First-principles data

| crystal | space group | system | experiment | theory | volume [Å³ per atom] |
|---|---|---|---|---|---|
| Al₄As₃Sb | Amm2, orthorhombic | - | - | LDA | 23.8 |
| strontium nickel hydride SrNiH₆ | R3̄m, rhombohedral | - | - | rSCAN | 9.3 |
| wurtzite CdS | - | +1.5% (0001) biaxial strain | unstrained CdS (P63mc): volume = 25.12 Å³/atom (diffraction) | r²SCAN | 25.9 |
| CdZn3S3Te | P3m1 | - | - | r²SCAN | 23.2 |
| Pb₄STe₃ | C2/m, monoclinic | +0.75% strain applied along the [010] axis | - | MACE-MPA-0 (machine-learned potential) | 33.4 |
| TaCuGaAl | Pmmm | - | - | N12 | 14.5 |
| Al₂ScSn intermetallic | P4/mmm, tetragonal | - | - | rSCAN | 19.2 |
| MnGa | Cmcm | - | - | HISS | 16.8 |
| calcium nickel ruthenium silicide CaNiRuSi₂ | I4̄m2, tetragonal | - | - | r2SCAN-L | 16.0 |
| Al2Te3 | Cc | - | - | GGA-PBEsol | 31.1 |
| zinc cadmium telluride ZnCd₅Te₆ | R3, rhombohedral | - | - | GGA-PBEsol | 33.0 |
| InBiO4 | P2/c | - | - | PET-OMat-S+D3(BJ) (machine-learned potential) | 13.4 |